First-principles data

orthorhombic Sc$_{4}$Sb$_{3}$S (space group Cmmm, no. 65) by MACE-MPA-0 (machine-learned potential) => volume per atom 23.7 Å3/atom
monoclinic Cu$_{2}$CdSnS$_{2}$Se$_{2}$ (space group C2, no. 5), +1.5% biaxial strain in the (001) plane, other dimensions held by GGA-PBEsol => minimum optical phonon frequency ω$_{min}$ at the Γ point (imaginary modes negative) 55.21 cm⁻¹
triclinic CuSnF$_{6}$ (space group P$\bar{1}$, no. 2), -4.5% uniaxial strain along [010], other dimensions held by r2SCAN+rVV10 => magnetization M 0.12 μ_B/atom
ScIn3GaN5 (space group R3m) by PET-OMAD-S (machine-learned potential) => volume per atom 14.4 Å3/atom
3R-CuAlO$_{2}$, -0.8% uniaxial strain along [11-20] by r²SCAN => E(ε) − E(0) 0.586 meV per atom, uniaxial normal stress (compression negative) -2.387 GPa
B19 WIr (space group Pmma, no. 51), -1.5% biaxial strain in the (100) plane by SCAN => volume per atom 14.2 Å3/atom [expt.: unstrained WIr (Pmma): volume 14.78 Å³/atom (diffraction)]
YAg2Zn2 (space group I4/mmm) by r²SCAN => minimum optical phonon frequency ω$_{min}$ at the Γ point (imaginary modes negative) 94.27 cm⁻¹
rhombohedral La$_{2}$BCl (space group R$\bar{3}$m, no. 166) by MACE-MPA-0 (machine-learned potential) => formation energy from the elements -0.94 eV per atom
Tl3AsSe3 (space group R3m), at 0.5 GPa by HSE03 => minimum optical phonon frequency ω$_{min}$ at the Γ point (imaginary modes negative) 17.53 cm⁻¹
cristobalite-like BPO$_{4}$, at 12 GPa by PET-OMAD-S (machine-learned potential) => elastic stiffness c44 94.51 GPa, Poisson's ratio ν$_{H}$ in the Hill approximation 0.222, v$_{L}$ (polycrystal) 7.728 km s⁻¹, polycrystalline transverse sound velocity 4.621 km s⁻¹, elastic Debye temperature θ$_{D}$ 731.1 K
Nb2CrRu (space group Fm-3m) by r²SCAN => volume per atom 15.2 Å3/atom
SnSiGe2 (space group C2/m) by GGA-PBEsol => minimum optical phonon frequency ω$_{min}$ at the Γ point (imaginary modes negative) 45.56 cm⁻¹
B2 PdCu (space group Pm-3m), -0.5% biaxial strain in the (111) plane by TM => computed VBM–CBM gap 0.00 eV [expt.: unstrained PdCu (Pm-3m): band gap 0 eV (metallic, no gap)]
Mg2Cd5Te7 (space group R3m) by GGA-PBEsol => formation energy from the elements -0.51 eV per atom
Zn4Se3Te (space group Pmm2) by r2SCAN+rVV10 => computed VBM–CBM gap 1.58 eV
TmAgTe2 (space group P-421m) by MACE-MPA-0 (machine-learned potential) => formation energy from the elements -0.92 eV per atom
hexagonal BP (space group P$\bar{6}$m2, no. 187) by rVV10 (remark: without LO-TO splitting) => highest phonon wavenumber at q = 0 (without LO–TO splitting) 957 cm⁻¹ [expt.: BP (zinc blende, F-43m): highest zone-centre phonon 794 cm⁻¹ (300 K, Raman scattering)]
rock-salt InSe (space group Fm$\bar{3}$m, no. 225) by optB88-vdW => volume per atom 26.4 Å3/atom
monoclinic NiB (space group P2$_{1}$/m, no. 11) by DFT-LDA => mean density of states in a window of roughly ±0.4 eV centred on E$_{F}$ 0.300 states/eV per atom
orthorhombic Ta$_{5}$Sn (space group Cmmm, no. 65) by GGA-PBEsol (remark: without LO-TO splitting) => highest phonon wavenumber at q = 0 (without LO–TO splitting) 212 cm⁻¹
monoclinic Pb$_{5}$CdS$_{6}$ (space group C2/m, no. 12) by HSE => computed minimum direct band gap 1.416 eV
trigonal InGeTe$_{3}$ (space group P$\bar{3}$1m, no. 162) by r2SCAN+D3(BJ) (remark: doubtful) => harmonic mean of the directional hole effective masses 0.432 mₑ
orthorhombic CsAuCdTe$_{2}$ (space group Cmme, no. 67) by r²SCAN (remark: doubtful) => average electron effective mass 0.49 mₑ
tetragonal ScAlN$_{2}$ (space group P$\bar{4}$m2, no. 115), at 4 GPa by HSE => computed VBM–CBM gap 3.29 eV